Simulation summary

At the PBEsol level, zinc blende CdS shows an atomic volume of 24.8 Å3/atom. As measured, CdS (F-43m) has a volume of 24.81 Å³/atom (diffraction).
According to PBEsol, C15 CaNi2 (space group Fd-3m, #227) has an atomic volume of 14.7 Å3/atom.
At the r²SCAN level, A15 Ta3Si (space group Pm-3n, #223) shows an atomic volume of 16.6 Å3/atom.
At the PBE+U level, Cd2STe (space group P-4m2, #115) shows an atomic volume of 31.0 Å3/atom.
At the PET-OMat-S (machine-learned potential) level, rock salt SrTe (space group Fm-3m, #225) (+1.2% biaxial strain in the (111) plane) shows an atomic volume of 38.5 Å3/atom.
At the EAM (force field) level, L1₂-ordered AgPt3 shows an atomic volume of 15.1 Å3/atom. In the lab, it shows a volume of 14.83 Å³/atom (diffraction).
According to PET-OMat-S (machine-learned potential), TiSi3C4 (space group P-4m2) (+1% biaxial strain in the (001) plane) has an atomic volume of 11.3 Å3/atom.
At the PET-OMat-S (machine-learned potential) level, hexagonal diamond Si (space group P6_3/mmc, #194) shows an atomic volume of 20.4 Å3/atom. In the lab, Si (Fd-3m) shows a volume of 20.02 Å³/atom (300 K, diffraction).
At the PBEsol level, V3W (space group Fm-3m, #225) shows an atomic volume of 13.6 Å3/atom.
At the MACE-MPA-0 (machine-learned potential) level, AlB2-type YB2 (space group P6/mmm) (at 3 GPa) shows an atomic volume of 11.7 Å3/atom. In experiments on YB2 (P6/mmm) at ambient pressure, the volume is 11.98 Å³/atom (diffraction).
According to PBEsol, HfRh3 (space group Pm-3m) has an atomic volume of 14.8 Å3/atom. In the lab, it shows a volume of 14.96 Å³/atom (diffraction).
At the PET-MAD-S 1.6 (machine-learned potential) level, In4P3As (space group P-4m2) shows an atomic volume of 26.4 Å3/atom.
At the PET-OMat-S (machine-learned potential) level, CaBr2 (space group Fm-3m, #225) shows an atomic volume of 30.8 Å3/atom. Experimentally, CaBr2 (Pnnm) has a volume of 32.74 Å³/atom (diffraction).
At the Tersoff (force field) level, zinc blende SiGe (-1.5% biaxial strain in the (001) plane) shows an atomic volume of 20.9 Å3/atom.
At the r²SCAN level, Ga2AlP3 (space group P3m1) shows an atomic volume of 20.6 Å3/atom.
At the PBE level, NaCl-type BaS (+0.75% biaxial strain in the (111) plane) shows an atomic volume of 33.5 Å3/atom. Measurements on unstrained BaS (Fm-3m) find a volume of 32.58 Å³/atom (diffraction).
At the LDA level, Y4AsP3 (space group Pm-3m) shows an atomic volume of 21.9 Å3/atom.
According to r²SCAN, AlB2-type TiB2 (space group P6/mmm) has an atomic volume of 8.5 Å3/atom. Measurements on TiB2 (P6/mmm) find a volume of 8.59 Å³/atom (diffraction).
At the r²SCAN level, Ca2N (space group R-3m, #166) shows an atomic volume of 23.9 Å3/atom. Measurements on Ca2N (R-3m) find a volume of 24.02 Å³/atom (298 K, diffraction).
At the PBE level, hexagonal ReB2 (space group P6_3/mmc, #194) shows an atomic volume of 9.2 Å3/atom. In experiments on ReB2 (P63/mmc), the volume is 9.08 Å³/atom (diffraction).
According to LDA, LuNiBC (space group P4/nmm) has an atomic volume of 10.9 Å3/atom.
At the MS2 level, CsCl-type MgPd (space group Pm-3m, #221) shows an atomic volume of 15.6 Å3/atom. In experiments on MgPd (Pm-3m), the volume is 15.19 Å³/atom (diffraction).
At the PBE level, Li3Ca (space group Pm-3m, #221) shows an atomic volume of 27.1 Å3/atom.
At the MACE-MPA-0 (machine-learned potential) level, B2 RuGa (space group Pm-3m) shows an atomic volume of 14.0 Å3/atom. Measurements on it find a volume of 13.64 Å³/atom (diffraction).
At the PET-MAD-S 1.6 (machine-learned potential) level, AlPO4 (space group I-4, #82) shows an atomic volume of 15.5 Å3/atom. Experimentally, AlPO4 (P3121) has a volume of 12.86 Å³/atom (diffraction).
According to PBE, fluorite-type AuGa2 has an atomic volume of 19.9 Å3/atom. When it is measured, the volume is 18.57 Å³/atom (diffraction).
According to r²SCAN, MoSiC2 (space group R3m) has an atomic volume of 11.6 Å3/atom.
According to PET-OMAD-S (machine-learned potential), chalcopyrite GaAlAs2 (space group I-42d, #122) has an atomic volume of 22.8 Å3/atom.
At the PET-MAD-S 1.6 (machine-learned potential) level, anti-CdI2-type Ta2C (-1.2% biaxial strain in the (0001) plane) shows an atomic volume of 13.6 Å3/atom. Measurements on unstrained Ta2C (P-3m1) find a volume of 13.77 Å³/atom (293 K, diffraction).
At the BLYP level, Pd (space group Fm-3m, #225) shows an atomic volume of 16.4 Å3/atom. As measured, it has a volume of 14.75 Å³/atom (diffraction).
According to PBEsol, RbAgCl2 (space group P4/mmm) has an atomic volume of 27.1 Å3/atom.
At the PBEsol level, body-centered cubic V (at 16 GPa) shows an atomic volume of 12.1 Å3/atom. In experiments on V (Im-3m) at ambient pressure, the volume is 13.78 Å³/atom (diffraction).